r2SCAN run on BiSbO₄ (space group P1̄, No. 2) finished: a-axis lattice thermal conductivity at 300 K (r2SCAN, phonon BTE) = 2.78 W/(m·K), b-axis κ_l at T = 300 K obtained by solving the BTE with the r²SCAN functional = 3.01 W/(m·K), lattice thermal conductivity along [001] at 300 K obtained by solving the BTE with r2SCAN force constants = 2.40 W/(m·K), phonon MFP at 50% of cumulative κ_L at 300 K from the Boltzmann transport equation with r2SCAN = 34.0 nm, Tr(κ_L)/3 of the isotopically pure material at 300 K (BTE, r2SCAN functional) = 2.70 W/(m·K), four-phonon scattering fraction for heat-carrying modes at 300 K from the Boltzmann transport equation with r2SCAN = 8.9 %
r²SCAN+rVV10 run on ordered GeTe₀.₇₅Se₀.₂₅ (space group R3m, No. 160) finished: a-axis lattice thermal conductivity at 300 K (r2SCAN, phonon BTE) = 2.52 W/(m·K), b-axis κ_l at T = 300 K obtained by solving the BTE with the r²SCAN functional = 2.52 W/(m·K), lattice thermal conductivity along [001] at 300 K obtained by solving the BTE with r2SCAN force constants = 1.97 W/(m·K), phonon MFP at 50% of cumulative κ_L at 300 K from the Boltzmann transport equation with r2SCAN = 8.8 nm, Tr(κ_L)/3 of the isotopically pure material at 300 K (BTE, r2SCAN functional) = 2.38 W/(m·K), four-phonon scattering fraction for heat-carrying modes at 300 K from the Boltzmann transport equation with r2SCAN = 11.1 %
r²SCAN+rVV10 run on ZnAlAsS (space group R3m, No. 160) finished: a-axis lattice thermal conductivity at 300 K (r2SCAN, phonon BTE) = 19.82 W/(m·K), b-axis κ_l at T = 300 K obtained by solving the BTE with the r²SCAN functional = 19.82 W/(m·K), lattice thermal conductivity along [001] at 300 K obtained by solving the BTE with r2SCAN force constants = 18.87 W/(m·K), phonon MFP at 50% of cumulative κ_L at 300 K from the Boltzmann transport equation with r2SCAN = 196.7 nm, Tr(κ_L)/3 of the isotopically pure material at 300 K (BTE, r2SCAN functional) = 20.14 W/(m·K), four-phonon scattering fraction for heat-carrying modes at 300 K from the Boltzmann transport equation with r2SCAN = 13.0 %
r2SCAN run on zinc-blende BePo (space group F4̄3m, No. 216) finished: a-axis lattice thermal conductivity at 300 K (r2SCAN, phonon BTE) = 48.73 W/(m·K), b-axis κ_l at T = 300 K obtained by solving the BTE with the r²SCAN functional = 48.73 W/(m·K), lattice thermal conductivity along [001] at 300 K obtained by solving the BTE with r2SCAN force constants = 48.73 W/(m·K), phonon MFP at 50% of cumulative κ_L at 300 K from the Boltzmann transport equation with r2SCAN = 151.4 nm, Tr(κ_L)/3 of the isotopically pure material at 300 K (BTE, r2SCAN functional) = 48.73 W/(m·K), four-phonon scattering fraction for heat-carrying modes at 300 K from the Boltzmann transport equation with r2SCAN = 12.0 %
r²SCAN+rVV10 run on rock-salt PbPo finished: a-axis lattice thermal conductivity at 300 K (r2SCAN, phonon BTE) = 1.77 W/(m·K), b-axis κ_l at T = 300 K obtained by solving the BTE with the r²SCAN functional = 1.77 W/(m·K), lattice thermal conductivity along [001] at 300 K obtained by solving the BTE with r2SCAN force constants = 1.77 W/(m·K), phonon MFP at 50% of cumulative κ_L at 300 K from the Boltzmann transport equation with r2SCAN = 5.5 nm, Tr(κ_L)/3 of the isotopically pure material at 300 K (BTE, r2SCAN functional) = 1.77 W/(m·K), four-phonon scattering fraction for heat-carrying modes at 300 K from the Boltzmann transport equation with r2SCAN = 21.0 %
r2SCAN run on AgIn₂AsTe₂ (space group I4̄m2, No. 119) (remark: without scattering by electrons) finished: a-axis lattice thermal conductivity at 300 K (r2SCAN, phonon BTE) = 2.88 W/(m·K), b-axis κ_l at T = 300 K obtained by solving the BTE with the r²SCAN functional = 2.88 W/(m·K), lattice thermal conductivity along [001] at 300 K obtained by solving the BTE with r2SCAN force constants = 1.72 W/(m·K), Tr(κ_L)/3 of the isotopically pure material at 300 K (BTE, r2SCAN functional) = 2.50 W/(m·K), r2SCAN Boltzmann-transport lattice thermal conductivity κ_l along the best-conducting direction at 300 K = 2.88 W/(m·K)
r2SCAN run on Ba₂La₂O₅ (space group Pnma, No. 62) finished: a-axis lattice thermal conductivity at 300 K (r2SCAN, phonon BTE) = 1.19 W/(m·K), b-axis κ_l at T = 300 K obtained by solving the BTE with the r²SCAN functional = 1.10 W/(m·K), lattice thermal conductivity along [001] at 300 K obtained by solving the BTE with r2SCAN force constants = 1.23 W/(m·K), phonon MFP at 50% of cumulative κ_L at 300 K from the Boltzmann transport equation with r2SCAN = 6.8 nm, Tr(κ_L)/3 of the isotopically pure material at 300 K (BTE, r2SCAN functional) = 1.18 W/(m·K), four-phonon scattering fraction for heat-carrying modes at 300 K from the Boltzmann transport equation with r2SCAN = 13.7 %
r2SCAN run on La₃AlTe₆ (space group Cmc2₁, No. 36) finished: a-axis lattice thermal conductivity at 300 K (r2SCAN, phonon BTE) = 1.49 W/(m·K), b-axis κ_l at T = 300 K obtained by solving the BTE with the r²SCAN functional = 1.20 W/(m·K), lattice thermal conductivity along [001] at 300 K obtained by solving the BTE with r2SCAN force constants = 1.50 W/(m·K), phonon MFP at 50% of cumulative κ_L at 300 K from the Boltzmann transport equation with r2SCAN = 47.6 nm, Tr(κ_L)/3 of the isotopically pure material at 300 K (BTE, r2SCAN functional) = 1.41 W/(m·K), four-phonon scattering fraction for heat-carrying modes at 300 K from the Boltzmann transport equation with r2SCAN = 6.0 %
r2SCAN run on LiYF4 (space group I41/a) finished: a-axis lattice thermal conductivity at 300 K (r2SCAN, phonon BTE) = 5.18 W/(m·K), b-axis κ_l at T = 300 K obtained by solving the BTE with the r²SCAN functional = 5.18 W/(m·K), lattice thermal conductivity along [001] at 300 K obtained by solving the BTE with r2SCAN force constants = 6.79 W/(m·K), phonon MFP at 50% of cumulative κ_L at 300 K from the Boltzmann transport equation with r2SCAN = 30.1 nm, Tr(κ_L)/3 of the isotopically pure material at 300 K (BTE, r2SCAN functional) = 5.73 W/(m·K), four-phonon scattering fraction for heat-carrying modes at 300 K from the Boltzmann transport equation with r2SCAN = 6.9 %; vs expt.: thermal conductivity = 7.2 W/(m K) (single crystal, in the basal plane), thermal conductivity = 7.2 W/(m K) (along c, 300 K)
r2SCAN run on Ruddlesden-Popper Sr₂TiO₄ finished: a-axis lattice thermal conductivity at 300 K (r2SCAN, phonon BTE) = 6.57 W/(m·K), b-axis κ_l at T = 300 K obtained by solving the BTE with the r²SCAN functional = 6.57 W/(m·K), lattice thermal conductivity along [001] at 300 K obtained by solving the BTE with r2SCAN force constants = 5.06 W/(m·K), phonon MFP at 50% of cumulative κ_L at 300 K from the Boltzmann transport equation with r2SCAN = 11.8 nm, Tr(κ_L)/3 of the isotopically pure material at 300 K (BTE, r2SCAN functional) = 6.08 W/(m·K), four-phonon scattering fraction for heat-carrying modes at 300 K from the Boltzmann transport equation with r2SCAN = 10.9 %; vs expt.: Sr2TiO4 (I4/mmm): thermal conductivity = 2.9 W/(m K) (film, 200 nm, along c, 295 K, time-domain thermoreflectance)
r2SCAN run on margarosanite (Ca₂PbSi₃O₉) finished: a-axis lattice thermal conductivity at 300 K (r2SCAN, phonon BTE) = 1.90 W/(m·K), b-axis κ_l at T = 300 K obtained by solving the BTE with the r²SCAN functional = 1.90 W/(m·K), lattice thermal conductivity along [001] at 300 K obtained by solving the BTE with r2SCAN force constants = 1.56 W/(m·K), phonon MFP at 50% of cumulative κ_L at 300 K from the Boltzmann transport equation with r2SCAN = 20.0 nm, Tr(κ_L)/3 of the isotopically pure material at 300 K (BTE, r2SCAN functional) = 1.86 W/(m·K), four-phonon scattering fraction for heat-carrying modes at 300 K from the Boltzmann transport equation with r2SCAN = 9.5 %
r2SCAN run on Al₄CO₄ (space group Cmc2₁, No. 36) finished: a-axis lattice thermal conductivity at 300 K (r2SCAN, phonon BTE) = 59.75 W/(m·K), b-axis κ_l at T = 300 K obtained by solving the BTE with the r²SCAN functional = 37.10 W/(m·K), lattice thermal conductivity along [001] at 300 K obtained by solving the BTE with r2SCAN force constants = 46.35 W/(m·K), phonon MFP at 50% of cumulative κ_L at 300 K from the Boltzmann transport equation with r2SCAN = 201.1 nm, Tr(κ_L)/3 of the isotopically pure material at 300 K (BTE, r2SCAN functional) = 47.82 W/(m·K), four-phonon scattering fraction for heat-carrying modes at 300 K from the Boltzmann transport equation with r2SCAN = 3.0 %